Computed values

Sc2CoRh3Sn2 (Fmmm), -1.5% uniaxial strain along [100]; PET-OMat-S (machine-learned potential); E_strained − E_unstrained 1.173 meV per atom; uniaxial stress σ (positive in tension) -1.463 GPa
orthorhombic GdCoPbSi2 (Aem2), at a pressure of 2.5 GPa; BEEF-vdW; electronic density of states near the Fermi level (within about 0.2 eV) 0.444 states/eV per atom; spin polarization near the Fermi level -9.72 %; largest atomic spin magnetic moment 6.712 Bohr magnetons
monoclinic Ga3S4 (C2/m); r²SCAN+D4; volume per atom 18.3 Å³ per atom
monoclinic C4H4N8 (P2_1/c); r²SCAN+D3(BJ); length of lattice vector a 7.417 angstrom; lattice parameter b 5.254 angstrom; c-axis length 9.263 angstrom; crystallographic density D_x 1.678 g/cm3; mean distance to the closest neighbouring atom 1.186 angstrom; β angle of the conventional unit cell 115.8 degrees; vs measured: a = 7.488, b = 5.266 Å (single crystal, 93 K, single-crystal X-ray diffraction, on the paper's own axes)
monoclinic MnGeSe4 (P2/m), magnetic ordering: ferromagnetic; rev-vdW-DF2; volume per atom 21.7 Å³ per atom
rhombohedral Ti2Co3Al (R-3m); PBEsol; crystallographic density D_x 6.687 g/cm3; mean distance to the closest neighbouring atom 2.459 angstrom; length of lattice vector a 4.793 angstrom; c-axis length 11.22 angstrom; avg. NN distance at the Al site (6 neighbors) 2.326 angstrom
monoclinic AuCl3 (P2_1/c); PET-MAD-S 1.6+D3(BJ) (machine-learned potential); volume per atom 25.6 Å³ per atom; vs measured: volume 26.81 Å³/atom (diffraction)
tetragonal Nb2AlW12 (I4/m); HSE06; calculated bandgap 0.00 eV
tetragonal Ti6CoCu (I4/mmm); r²SCAN+rVV10; volume per atom 15.1 Å³ per atom
Ag2HgSnSe2Te2 (C2); PBEsol (remark: without LO-TO splitting); highest-frequency Γ mode without LO–TO splitting 212 cm⁻¹
orthorhombic LaSn (Cmcm), sheared by +4.5% between the [100] and [010] axes; SevenNet-0 (machine-learned potential); E_strained − E_unstrained 1.934 meV per atom; tangential stress 0.429 GPa
LaCoNiAs2 (P4/nmm); PBEsol+DMFT; largest lasting magnetic moment of any d shell in the paramagnetic regime 0.142 Bohr magnetons; maximum instantaneous local moment of a d shell 1.385 Bohr magnetons; m*/m_band 1.305